LiZn2ScO4 in Aem2; MACE-MPA-0 (machine-learned potential); polycrystalline transverse sound velocity 3.120 km/s; ΘD (elastic) 449.1 K
TaAg in Cmme; GGA-PBEsol; polycrystalline transverse sound velocity 1.813 km/s; ΘD (elastic) 236.2 K
Cu2ZnGeS4 in Aem2; PET-OMat-S (machine-learned potential); polycrystalline transverse sound velocity 2.821 km/s; ΘD (elastic) 351.1 K [expt.: Cu2ZnGeS4 (I-42m): Debye temperature = 340 K (polycrystal, from elastic constants, from ultrasonic pulse-echo speeds of sound)]
Cd3AsCl3 in Pm; r²SCAN; polycrystalline transverse sound velocity 1.256 km/s; ΘD (elastic) 132.6 K
MgPb3SnTe5 in R-3m, R3m order with 14% unlike pairs; MACE-MPA-0 (machine-learned potential); polycrystalline transverse sound velocity 1.708 km/s; ΘD (elastic) 176.3 K
LaLuSi2 in Amm2; HSE; polycrystalline transverse sound velocity 2.883 km/s; ΘD (elastic) 334.1 K
Li2SnI4 in P-1, P-1 order; PET-OMAD-S+D3(BJ) (machine-learned potential); polycrystalline transverse sound velocity 1.449 km/s; ΘD (elastic) 155.6 K
Cd3Mg2Se4Te in Imm2; r²SCAN; polycrystalline transverse sound velocity 1.829 km/s; ΘD (elastic) 199.4 K
In4BP5 in I-4m2; r²SCAN; polycrystalline transverse sound velocity 2.755 km/s; ΘD (elastic) 324.5 K
Al4NP2Sb in P1; PET-OMAD-S (machine-learned potential); polycrystalline transverse sound velocity 3.324 km/s; ΘD (elastic) 406.6 K
InPS in C2/m; r2SCAN+D3(BJ); polycrystalline transverse sound velocity 1.766 km/s; ΘD (elastic) 200.1 K
Co3AuAl4 in P3m1; rVV10; polycrystalline transverse sound velocity 2.279 km/s; ΘD (elastic) 315.9 K